crystal  symmetry  system  expt.  functional  remark  result
α-germanium selenide  -  2D form, 2L  GeSe (orthorhombic layered, Pnma): ionisation energy 5.48 eV (XPS)  HSE06@PBE  -  ionisation energy 4.80 eV
triclinic lanthanum yttrium oxide (La4Y2O9)  P-1, triclinic  neutral V(Y), 30-atom simulation cell  -  SCAN  -  M_tot per cell 3 Bohr magnetons; maximum atom-resolved spin moment 0.538 Bohr magnetons
hexagonal sodium copper titanium sulfide (Na2CuTiS4)  P-6m2, hexagonal  -  -  PET-OMat-S (machine-learned potential)  -  bulk modulus B 41 GPa
orthorhombic lead tin oxide (Pb3SnO4)  Pmm2, orthorhombic  2D form, 2L  -  rev-vdW-DF2  -  mean nearest-neighbour distance 2.268 Å; vertical height h between the lowest and highest atoms 7.564 Å; mean interlayer spacing ⟨d⟩ 5.120 Å
rhombohedral InAlAsSb  R3m, rhombohedral  Si(As), 25% Si doping  -  DFT (r2SCAN)  -  DOS within ~0.4 eV of EF 0.434 states/eV per atom
hexagonal TaSiC2  P63mc, hexagonal  neutral Si(C) (next to 1 Si and 3 Ta), 32-atom host supercell, chemical potentials taken from the elemental phases  -  DFT (PBEsol)  -  E_form 2.41 eV
rhombohedral copper indium diselenide  R3m, rhombohedral  -  -  PET-MAD-S 1.6 (machine-learned potential)  -  lowest q = 0 optical phonon frequency ν_opt (minus sign if imaginary) 34.10 cm^-1
MgSnN2  R3m  -  MgSnN2 (alloy, Fm-3m): band gap 2.3 eV  DFT (r2SCAN)  doubtful: the gap is so narrow that the bands may be crossed or inverted  computed minimum vertical band gap 0.135 eV